PBE0 predicts that Ba2EuSbO6 in Fm-3m has a computed direct gap E_g^dir of 4.56 eV. B3LYP predicts that zinc blende indium(III) antimonide in F-43m has a unit-cell parameter a of 6.662 Å. In experiments on it, a = 6.46 Å. DFT-r2SCAN gives cadmium(II) chloride (CdCl2) in R-3m a volume of 26.1 Å³ per atom. In the lab, CdCl2 (R-3m) shows a volume of 24.94 Å³/atom (diffraction). r2SCAN+D4 predicts that α-beryllia has a single-crystal elastic constant C33 of 509 GPa, a single-crystal elastic constant C44 of 151 GPa and a single-crystal elastic constant C66 of 171 GPa. In the lab, it shows a C33 of 491.6 GPa (wurtzite, single crystal, 298 K, adiabatic), a C44 of 153 GPa (bromellite, 298 K) and a C66 of 167 GPa (from X-ray data). HSE06+D3 predicts that zinc blende gallium(III) phosphide in F-43m has a maximum phonon frequency at Γ with the non-analytical term correction of 416 cm-1 and a longitudinal optical phonon frequency at the Γ point of 416 cm-1. Experiment gives it a zone-centre LO phonon of 403 cm⁻¹ (300 K, Raman). OFR2 predicts that osmium digermanide (OsGe2) in C2/m has a volume of 15.5 Å³ per atom. BEEF-vdW predicts that seligmannite (PbCuAsS3) has a ΔE_f of -0.33 eV/atom. HSEsol gives lead tetraborate (PbB4O7) in Pmn2_1 a unit-cell parameter a of 10.780 Å, a lattice parameter b of 4.423 Å and a c lattice constant of 4.212 Å. In the lab, it shows a = 10.86, b = 4.463, c = 4.251 Å (293 K, diffraction, on the paper's own axes). RPBE gives Cu3CdTi4O12 in Im-3 a ΔE_f of -1.88 eV/atom. rev-vdW-DF2 predicts that L12 CrPt3 in Pm-3m has a local spin moment on Cr of 2.70 Bohr magnetons and a local spin moment on Pt of 0.04 Bohr magnetons. As measured, it has an ordered moment of 2.88 μB (for Cr, polarized neutron diffraction) and an ordered moment of 0.27 μB (Cu3Au (L1_2) type, for Pt, 298 K, antiparallel to Cr moment, neutron diffraction). DFT-PBE predicts that B1 sodium fluoride has a longitudinal sound speed of 5.60 km s⁻¹, a transverse sound velocity v_t of 3.32 km s⁻¹ and a Debye temperature of 465 K. Measurements on it find a longitudinal speed of sound of 5.663 km/s (NaCl structure, polycrystal, derived from elastic constants and density, VRH average), a transverse speed of sound of 3.34 km/s (rock salt, polycrystal) and a Debye temperature of 488 K (rocksalt, calorimetric, low-temperature limit). DFT-PBEsol gives L21 Co2VGa a local spin moment on Co of 0.91 Bohr magnetons and a local spin moment on V of 0.22 Bohr magnetons.